r2SCAN gives wakefieldite (yttrium orthovanadate) a total (electronic + ionic) dielectric constant of 11.2. As measured, it has a static permittivity of 9.9 (polycrystal, microwave dielectric measurement).
r2SCAN predicts that Bi24Ta2O41 (#16) has a total (electronic + ionic) dielectric constant of 55.1.
r²SCAN+U, with HSE06's ε∞ gives monoclinic ferric arsenate a total (electronic + ionic) dielectric constant of 9.6.
r2SCAN predicts that BaNd2O4 (Pnma) has a total (electronic + ionic) dielectric constant of 23.1.
r2SCAN predicts that Ag2HgGeS4 (Pc) has a total (electronic + ionic) dielectric constant of 12.8.
r²SCAN+rVV10 predicts that AgInGeSe4 (#82) has a total (electronic + ionic) dielectric constant of 10.8.
HSE06 gives Cu2MoO5 (C2/m) a total (electronic + ionic) dielectric constant of 8.7.
B3LYP predicts that Cd4BeTe5 (#82) has a total (electronic + ionic) dielectric constant of 11.0.
HSE06 gives HfGe2O6 (#136) a total (electronic + ionic) dielectric constant of 18.5.
r²SCAN+U, with HSE06's ε∞ gives kambaldaite (NaNi4(CO3)3(OH)3·3H2O) a total (electronic + ionic) dielectric constant of 6.3.
r2SCAN predicts that Li2ZnNb4O12 (P1) has a total (electronic + ionic) dielectric constant of 38.5.
r²SCAN+rVV10 gives Cs2HgGeTe4 (#121) a total (electronic + ionic) dielectric constant of 10.1.